| Formula | Symmetry | Case | experiment | Functional | Remark | Result |
|---|---|---|---|---|---|---|
| CaPdPtGa2 | P4/nmm | - | - | r²SCAN | - | Vzz(Pt) -7.95 ×10²¹ V/m²; Pt-site field-gradient asymmetry parameter 0.00 |
| NiPdPt2 | P4/mmm | - | - | r2SCAN + spin-orbit coupling | - | magnetocrystalline anisotropy constant 1.43 MJ/m³; E_MCA 0.50 meV per magnetic atom; magnetocrystalline anisotropy field μ₀H_A 8.6 T |
| Sc2GeO5 | C2/c | valence-band holes | - | r2SCAN + spin-orbit coupling | - | highest power factor normalised by the relaxation time at 300 K 8.9 ×10¹⁰ W/(m K² s); highest power factor normalised by the relaxation time at 600 K 10 ×10¹⁰ W/(m K² s); highest power factor normalised by the relaxation time at 900 K 10 ×10¹⁰ W/(m K² s) |
| xenon difluoride (110)/bismuth telluride (0001) | - | - | - | r2SCAN+rVV10 with HSE06 band edges | - | valence band discontinuity ΔEv (positive if higher in XeF2) -2.66 eV; conduction band discontinuity ΔEc (positive if higher in XeF2) 1.13 eV |
| YP5 | P21/m | electrons | - | r2SCAN + spin-orbit coupling | The undoped crystal's own electrons and holes change the coefficient by 10 μV/K or more up to 10¹⁹ per cm³ at 600 K and up to 10¹⁹ at 900 K, and the second set's often at heavier doping and lower temperature too. Those values hang on the gap, and on giving electrons and holes the same relaxation time. r2SCAN usually makes a gap too narrow. HSE06 gives these bands a gap of 0.70 eV | maximum power factor per unit relaxation time (PF/τ) for Seebeck magnitudes ≥ 100 μV/K at 900 K 21 ×10¹⁰ W/(m K² s) |
| SrRuIrSn2 | P4/nmm | - | - | r²SCAN | - | Vzz(Ir) -5.78 ×10²¹ V/m²; Ir-site field-gradient asymmetry parameter 0.00; magnitude of the Ir quadrupole coupling constant 114 MHz; frequency of the uppermost Ir NQR line 57.0 MHz |
| Sr8AgGa2 | Cm | - | - | r²SCAN | - | Vzz(Ag) 5.84 ×10²¹ V/m²; Ag-site field-gradient asymmetry parameter 0.33; Vzz(Ga) 7.24 ×10²¹ V/m²; Ga-site field-gradient asymmetry parameter 0.34; magnitude of the Ga quadrupole coupling constant 29.9 MHz; frequency of the uppermost Ga NQR line 15.2 MHz |
| lead diiodide (PbI2) | P63mc | - | band gap 2.56 eV (4-layer polytype, 4.2 K) | r2SCAN+rVV10 | - | calculated band gap 2.58 eV |
| Ba2V2Te2O11 | P21/m | geometry: r2SCAN | - | evGW0 | - | calculated band gap 5.71 eV |
| tritantalum pentanitride (Ta3N5) | Cmcm | phosphorus-for-tantalum substitution (P_{Ta}), 8f site at (0, 0.13, 0.56), in equilibrium with the host's decomposition products | - | r2SCAN with HSE06 band edges | - | formation energy in the +4 charge state with the Fermi level at the valence band maximum -1.25 eV; formation energy in the +3 charge state with the Fermi level at the valence band maximum -0.37 eV |
| EuHg3 | P63/mmc | - | - | r²SCAN | - | Vzz(Hg) 9.26 ×10²¹ V/m²; Hg-site field-gradient asymmetry parameter 0.12 |
| Cu4Au4Ga | I4/mmm | - | - | r²SCAN | - | magnitude of the Au quadrupole coupling constant 93.1 MHz; frequency of the uppermost Au NQR line 46.6 MHz |
| octalithium plumbate (Li8PbO6) | R-3 | interstitial lead (Pb_{i}) | - | r2SCAN with HSE06 band edges | - | emission FWHM at 300 K for electron capture in charge state +4 0.64 eV |
| Sc7BCl12 | R3 | - | - | r2SCAN shifted to the HSE06 gap | - | direct optical absorption coefficient α at λ = 589 nm 9.7 per μm |
| Nb3Fe | Pm-3n | - | - | r²SCAN | - | mean spins by Hirshfeld partitioning (Fe) 2.40 μB |
| Y2Ni2Pt5Cu | P4/mbm | - | - | r2SCAN + spin-orbit coupling | - | Y orbital moment for magnetization along the c axis -0.003 Bohr magnetons; Ni orbital moment for magnetization along the c axis 0.006 Bohr magnetons; yttrium orbital moment m_orb for S ∥ a 0.001 Bohr magnetons; nickel orbital moment m_orb for S ∥ a -0.007 Bohr magnetons; copper orbital moment m_orb for S ∥ a -0.007 Bohr magnetons |